[rVV10] SnTaSSe3 in #156 (remark: without LO-TO splitting): highest phonon wavenumber at q = 0 (without LO–TO splitting) = 314 1/cm
[PBEsol] BeCdSi2Bi4 in I-4 (remark: without LO-TO splitting): highest phonon wavenumber at q = 0 (without LO–TO splitting) = 408 1/cm
[rVV10] SnCu2Cl6 in #148 (remark: without LO-TO splitting): highest phonon wavenumber at q = 0 (without LO–TO splitting) = 268 1/cm
[PET-OMat-S (machine-learned potential)] TiGaSi in Cmcm, at 9 GPa (remark: without LO-TO splitting): highest phonon wavenumber at q = 0 (without LO–TO splitting) = 428 1/cm
[HSE06] CoIrMnGe in #216, at 12 gigapascals (remark: without LO-TO splitting): highest phonon wavenumber at q = 0 (without LO–TO splitting) = 287 1/cm
[PET-OMAD-S (machine-learned potential)] CaZrTiPt2 in I-4m2 (remark: without LO-TO splitting): highest phonon wavenumber at q = 0 (without LO–TO splitting) = 259 1/cm
[PET-MAD-S 1.6 (machine-learned potential)] AgF2H in #194 (remark: without LO-TO splitting): highest phonon wavenumber at q = 0 (without LO–TO splitting) = 2222 1/cm
[HSE06] GaCuSr2 in #160 (remark: without LO-TO splitting): highest phonon wavenumber at q = 0 (without LO–TO splitting) = 164 1/cm
[r2SCAN] MgBeGe2As4 in I-4 (remark: without LO-TO splitting): highest phonon wavenumber at q = 0 (without LO–TO splitting) = 475 1/cm
[PBEsol] monoclinic Al2SrO4 (remark: without LO-TO splitting): highest phonon wavenumber at q = 0 (without LO–TO splitting) = 873 1/cm
[PET-OMat-S (machine-learned potential)] Lu2NS in #194 (remark: without LO-TO splitting): highest phonon wavenumber at q = 0 (without LO–TO splitting) = 385 1/cm
[rVV10] SnInSe3 in #162 (remark: without LO-TO splitting): highest phonon wavenumber at q = 0 (without LO–TO splitting) = 216 1/cm
[PBEsol] SnSe2O6 in #14, biaxial ε_∥ = +2.4%, (100) plane (remark: without LO-TO splitting): highest phonon wavenumber at q = 0 (without LO–TO splitting) = 844 1/cm
[LDA] Al2Se5 in #12, -3% strain along [010], no Poisson relaxation (remark: without LO-TO splitting): highest phonon wavenumber at q = 0 (without LO–TO splitting) = 453 1/cm
[r2SCAN] Al5P2As3 in #119 (remark: without LO-TO splitting): highest phonon wavenumber at q = 0 (without LO–TO splitting) = 451 1/cm
[r2SCAN] V3Zr in #225, using the TiV3 cell parameters (remark: without LO-TO splitting): highest phonon wavenumber at q = 0 (without LO–TO splitting) = 277 1/cm
[GFN1-xTB (tight binding)] In3AlNP3 in Cm, +1.8% shear strain between [001] and [010] (remark: without LO-TO splitting): highest phonon wavenumber at q = 0 (without LO–TO splitting) = 394 1/cm
[HSE06] InTi2C in #194 (remark: without LO-TO splitting): highest phonon wavenumber at q = 0 (without LO–TO splitting) = 651 1/cm
[r2SCAN] Zn3MgSe4 in #6, using the MgZn3S4 cell parameters (remark: without LO-TO splitting): highest phonon wavenumber at q = 0 (without LO–TO splitting) = 376 1/cm
[r2SCAN] RuZr2Si2 in #71, uniaxial strain ε = +0.5% along [001] (remark: without LO-TO splitting): highest phonon wavenumber at q = 0 (without LO–TO splitting) = 433 1/cm
[SevenNet-0+D3(BJ) (machine-learned potential)] SrCaSn2O6 in Imm2 (remark: without LO-TO splitting): highest phonon wavenumber at q = 0 (without LO–TO splitting) = 733 1/cm
[PBEsol] RuNbK2O6 in #225 (remark: without LO-TO splitting): highest phonon wavenumber at q = 0 (without LO–TO splitting) = 836 1/cm
[PBEsol] MgHg4S4Se in R3m, -0.8% biaxial strain in the (0001) plane (remark: without LO-TO splitting): highest phonon wavenumber at q = 0 (without LO–TO splitting) = 352 1/cm
[r2SCAN] CaGeF6 in Fm-3m (remark: without LO-TO splitting): highest phonon wavenumber at q = 0 (without LO–TO splitting) = 675 1/cm
[PBEsol] VB2 in R-3m, +1.6% uniaxial strain along [0001] (remark: without LO-TO splitting): highest phonon wavenumber at q = 0 (without LO–TO splitting) = 1014 1/cm
[PBEsol] In3GaS3Se3 in R3, -2% biaxial strain in the (0001) plane (remark: without LO-TO splitting): highest phonon wavenumber at q = 0 (without LO–TO splitting) = 296 1/cm
[rVV10+SOC] AlGa3P2Sb2 in #35, uniaxial strain ε = +1.5% along [001] (remark: without LO-TO splitting): highest phonon wavenumber at q = 0 (without LO–TO splitting) = 363 1/cm
[PBEsol] Cd2Sn2As2BiSb in #5, uniaxial strain ε = -1.2% along [100] (remark: without LO-TO splitting): highest phonon wavenumber at q = 0 (without LO–TO splitting) = 201 1/cm
[PET-MAD-S 1.6 (machine-learned potential)] 1T-PdSe2 in #164, at 15 gigapascals (remark: without LO-TO splitting): highest phonon wavenumber at q = 0 (without LO–TO splitting) = 261 1/cm; vs measured: PdSe2 (orthorhombic puckered pentagonal layered, Pbca) at ambient pressure: highest zone-centre phonon = 271.5 cm⁻¹ (300 K, Raman)
[PBEsol] Ga3In2P2As3 in #44, biaxial ε_∥ = -2%, (001) plane (remark: without LO-TO splitting): highest phonon wavenumber at q = 0 (without LO–TO splitting) = 353 1/cm
[r2SCAN] ScCo3B2 in P6/mmm, +3% uniaxial strain along [11-20] (remark: without LO-TO splitting): highest phonon wavenumber at q = 0 (without LO–TO splitting) = 667 1/cm
[r2SCAN] Rb2HfClBr5 in I4mm (remark: without LO-TO splitting): highest phonon wavenumber at q = 0 (without LO–TO splitting) = 292 1/cm